Calculated properties

compound; space group; functional; result; expt.
D022 tantalum trialuminide; -; DFT (r2SCAN); "lattice parameter a 3.836 angstrom; c 8.505 angstrom"; a = 3.84 Å (tI8)
KBO2; R-3c; BLYP; "lattice parameter a 12.943 angstrom; c 7.701 angstrom"; a = 12.79, c = 7.33 Å
LuMnO3; P63cm; DFT-PBEsol; "lattice parameter a 5.951 angstrom; c 11.368 angstrom"; a = 6.045, c = 11.394 Å
K2EuSiSe5; No. 14; DFT-PBE; "lattice parameter a 11.781 angstrom; unit-cell parameter b 9.996 angstrom; c 8.960 angstrom; β 90.53 degrees"; -
grossite calcium dialuminate; -; SCAN; "lattice parameter a 12.822 angstrom; unit-cell parameter b 8.859 angstrom; c 5.439 angstrom; β 106.46 degrees"; a = 12.886, b = 8.883, c = 5.442 Å (295 K, powder X-ray diffraction, on the paper's own axes)
hexagonal vanadium disilicide; -; optB86b-vdW; "lattice parameter a 4.557 angstrom; c 6.356 angstrom"; a = 4.572 Å (hexagonal)
α-diniobium carbide; No. 62; OFR2; "lattice parameter a 10.951 angstrom; unit-cell parameter b 3.086 angstrom; c 4.962 angstrom"; -
1T-platinum disulfide; -; DFT (LDA); "lattice parameter a 3.563 angstrom; c 4.523 angstrom"; a = 3.544, c = 5.029 Å (CdI2 type)
cubic La2O3; Ia-3; BLYP; lattice parameter a 11.540 angstrom; a = 11.38 Å (bixbyite type)
calcium manganese oxide (CaMn2O4); No. 57; SCAN; "lattice parameter a 3.156 angstrom; unit-cell parameter b 9.918 angstrom; c 9.644 angstrom"; a = 3.147, b = 9.953, c = 9.672 Å (20 K, diffraction, on the paper's own axes)
sillenite Bi12GeO20; -; vdW-DF-cx; lattice parameter a 10.113 angstrom; a = 10.146 Å (cubic, 298 K)
baghdadite (Ca3ZrSi2O9); -; revPBE+D3; "lattice parameter a 7.383 angstrom; unit-cell parameter b 10.193 angstrom; c 10.435 angstrom; β 91.12 degrees"; -